[WC] tetragonal Ag1 In2 Sn1 [P4mm] (remark: doubtful: it includes the strain energy of another functional's geometry): E_f = 0.01 eV atom⁻¹
[hybrid DFT (HSE06)] TaPt2Ag [P4/mmm], on the lattice of HfPt2Ag: density of states within about 0.2 eV of the Fermi energy = 0.536 states/eV per atom, average Fermi velocity = 4.837 10⁵ m/s
[N12] tetragonal C1 Mg1 N2 [I-42d]: E − E(P63/mmc) = 61.26 meV/atom
[r2SCAN+rVV10] monoclinic Br1 I1 Pb1 [P2_1/m], biaxially strained by +2% in the (100) plane: unit-cell edge length a = 7.233 Å, lattice parameter b = 4.573 Å, c-axis length = 7.907 Å, density = 5.706 g/cm^3, ⟨dNN⟩ = 3.120 Å, shortest center-to-vertex distance in the Pb coordination polyhedron = 3.064 Å
[DFT-PBEsol] Zr2CO [R-3m], at 2 GPa: V/N = 12.2 Å^3/atom
[hybrid DFT (HSE06)] orthorhombic O4 S1 Sb4 Te1 [Cmmm] (remark: doubtful): calculated minimum direct energy gap = 0.975 eV
[rVV10] Zr2S2SeTe [P3m1], +0.5% biaxial strain in the (0001) plane: calculated Eg = 0.00 eV
[SOGGA11] orthorhombic ZnGeN2, biaxially strained by +1.5% in the (001) plane: V/N = 11.6 Å^3/atom; vs measured: unstrained ZnGeN2 (Pna21): volume 11.40 Å³/atom (diffraction)
[BEEF-vdW] tetragonal Cu8 Rh1 [I4/mmm]: density of states within about 0.2 eV of the Fermi energy = 0.432 states/eV per atom
[DFT-PBEsol] rhombohedral Cd5 Mg2 Se7 [R3m]: lowest q = 0 optical phonon frequency ν_opt (minus sign if imaginary) = 18.74 cm-1
[DFT-PBEsol] tetragonal Al4 Sb5 Sc1 [I-4]: elastic stiffness c13 = 43.53 GPa, elastic stiffness c33 = 69.93 GPa, elastic stiffness c44 = 19.90 GPa, VRH Poisson's ratio = 0.355, polycrystalline longitudinal sound velocity = 4.179 km/s, polycrystalline transverse sound velocity = 1.982 km/s
[HSE06@PBE] InAsO4 [I41/a], on the lattice of BiAsO4: calculated Eg = 1.90 eV